DFT results

Cs4GaNbBr12 (space group R-3m), +1% axial strain in the [1-100] direction by HSE06@PBE -> calculated energy band gap 1.83 eV
ordered Sn0.125Si0.375Ge0.5 (space group R3m), -1.5% (0001) biaxial strain by DFT-LDA -> calculated energy band gap 0.00 eV
rutile TiO2 (space group P42/mnm), at 7.5 GPa by GW (G0W0@PBE) -> calculated energy band gap 3.16 eV; vs lab value: TiO2 (rutile, P42/mnm) at ambient pressure: band gap = 2.9 eV (indirect)
trigonal selenium, +0.5% (0001) biaxial strain by LDA+SOC -> calculated energy band gap 0.77 eV; vs lab value: unstrained Se (P3121): band gap = 1.8 eV (298 K)
SnZnSe2, sheet, on the lattice of SnZnS2 by HSE06@PBE -> calculated energy band gap 1.62 eV
Cs2GeSnI6 (space group P4/m) by DFT (PBEsol) -> calculated energy band gap 0.17 eV; vs lab value: Cs2GeSnI6 (alloy, R3m): band gap = 1.5 eV (film, optical absorption)
InAlN2 (space group Pmn21), at 1.5 GPa by HSE03 -> calculated energy band gap 1.89 eV; vs lab value: Al0.5In0.5N (alloy, wurtzite, P63mc): optical gap = 2.56 eV (film, sputtered on sapphire, degenerate n-type 10^20-10^21 cm-3, Burstein-Moss shifted)
ordered Sc0.5Ga0.5N (space group P3m1), lattice parameters set to ScAlN2 values by GW (G0W0@PBE) -> calculated energy band gap 3.27 eV